We ran HSE06 on anticotunnite Li₂O and found that its calculated smallest direct gap is 7.48 eV.
We ran HSE06 on Be₂NbH₉ [No. 1] and found that its calculated smallest direct gap is 4.25 eV.
When PrK₃S₃ [No. 161] is calculated with HSE06 (remark: 4f levels left out), the calculated smallest direct gap is 3.27 eV.
We ran r2SCAN on Sc₂O₃ [No. 167] and found that its calculated smallest direct gap is 4.86 eV. As measured, Sc2O3 (Ia-3) has a band gap of 6.0 eV (approximate).
When NaAl(SO4)2 [C2/m] is calculated with HSE06, the calculated smallest direct gap is 8.05 eV.
When RhTe6Cl3 [R-3c] is calculated with HSE06, the calculated smallest direct gap is 1.84 eV.
We ran r2SCAN on BaPdC₂O₆ [No. 148] and found that its calculated smallest direct gap is 2.30 eV.
We ran HSE06 on NiCs₂Cl₆ [No. 225] and found that its calculated smallest direct gap is 1.90 eV.
We ran HSE06 on Ca2Be2ZrN4 [P21/c] and found that its calculated smallest direct gap is 2.13 eV.
We ran vdW-DF3-opt2 on CdLiI₃ [No. 156] and found that its calculated smallest direct gap is 1.86 eV.
We ran r2SCAN+D4 on PCl₅SO₃ [No. 146] and found that its calculated smallest direct gap is 3.28 eV.
We ran HSE06 on MoHg₂O₄ [No. 13] and found that its calculated smallest direct gap is 3.16 eV.
We ran HSE06 on AlCa₃N₃ [No. 12] and found that its calculated smallest direct gap is 3.10 eV.
We ran HSE06 on Cu3AsS4 [Pmn21] and found that its calculated smallest direct gap is 0.95 eV. Measurements on Cu3AsS4 (Pmn21) find a smallest direct gap of 1.44 eV (optical and photocurrent spectra).
When WBaON₂ [No. 36] is calculated with HSE06, the calculated smallest direct gap is 1.82 eV.
We ran HSE06 on ZrRaSe₃ [No. 221] and found that its calculated smallest direct gap is 1.15 eV.